Ti2CS2 (#139), at 8 GPa; DFT-PBE; theoretical bandgap energy: 0.00 eV
W2NbGe2Si4 (#12); DFT-r2SCAN; density ρ: 9.255 g/cm3; average distance from each atom to its closest neighbor: 2.625 Å; lattice parameter along the a axis: 12.28 Å; cell length b: 4.614 Å; c-axis lattice parameter: 4.634 Å; β (conventional cell): 101.0 °
PtSSe, nanosheet; DFT-PBE (remark: doubtful); EA: 4.88 eV
magnesium sulfide (#216); DFT-PBEsol; E_f: -1.41 eV per atom; vs experimental value: MgS (Fm-3m): formation enthalpy -82.2 kcal/mol (marked doubtful in source)
Ge2SiC (#156); DFT-r2SCAN; V/N: 17.8 Å³ per atom
Ag5CuSn6 (#164); DFT-PBEsol (remark: without LO-TO splitting); highest phonon wavenumber at q = 0 (without LO–TO splitting): 210 cm^-1
polar orthorhombic zirconia; rigid-ion Morse (force field); V/N: 11.4 Å³ per atom; vs experimental value: volume 11.28 Å³/atom (diffraction)
In2GaN2Sb (P3m1); SevenNet-l3i5 (machine-learned potential); V/N: 19.2 Å³ per atom